[r2SCAN] Fe2RuSi (F-43m): calculated energy gap = 0.00 eV
[r2SCAN] Li2WO4 (P21/c): calculated energy gap = 3.69 eV; vs experiment: Li2WO4 (R-3): optical gap = 4.1 eV (direct-transition Tauc fit, Kubelka-Munk Tauc plot)
[r2SCAN] Lu6YOs3 (P4mm): calculated energy gap = 0.00 eV
[HSE06] LaCuTeSe (P3m1): calculated energy gap = 1.83 eV
[HSE06+D3] BiInTeSe2 (P63mc), spin polarisation off: calculated energy gap = 0.66 eV
[GW (G0W0@r2SCAN)] KB5C (P4/nmm): calculated energy gap = 2.12 eV
[r2SCAN] Y2PtC (P63/mmc): calculated energy gap = 0.29 eV
[r2SCAN+rVV10] CuGe2P3 (Cc): calculated energy gap = 0.20 eV; vs experiment: CuGe2P3 (phase not stated): band gap = 0.9 eV (298 K)
[r2SCAN] Sc2NCl (R-3m): calculated energy gap = 0.00 eV
[HSE06] CaB2N2H10 (C2): calculated energy gap = 5.18 eV
[HSE06] two-layer pseudowollastonite (CaSiO3): calculated energy gap = 6.54 eV
[r2SCAN] B20 AuBe: calculated energy gap = 0.00 eV; vs experiment: band gap = 0 eV (a metal, no gap)
[HSE06] LaAl3P4 (Ama2): calculated energy gap = 0.88 eV
[DD-r2SCANH with spin-orbit coupling] Li6MoN4 (P42/nmc): calculated energy gap = 4.56 eV
[HSE06] LiCuHfSe2S (Cmcm): calculated energy gap = 1.26 eV
[HSE06] NaLiV2O6 (C2/c): calculated energy gap = 4.69 eV
[HSE06] Rb2CuSb (Cmcm): calculated energy gap = 1.69 eV
[r2SCAN+rVV10] NaLiBa2Sb2 (Pmma): calculated energy gap = 0.75 eV
[r2SCAN+rVV10] Sn3Se2S4 (P-3m1): calculated energy gap = 0.49 eV
[G0W0 with spin-orbit coupling] KInTe2 (I4/mcm): calculated energy gap = 2.05 eV
[HSE06] InGaS2 (I4/mcm): calculated energy gap = 0.43 eV
[HSE06] ZrP2S6 (P42/m): calculated energy gap = 2.52 eV
[HSE06] Sr2UN3Cl (P63/mmc): calculated energy gap = 2.09 eV
[r2SCAN] Ra2CuCd (R3m): calculated energy gap = 0.00 eV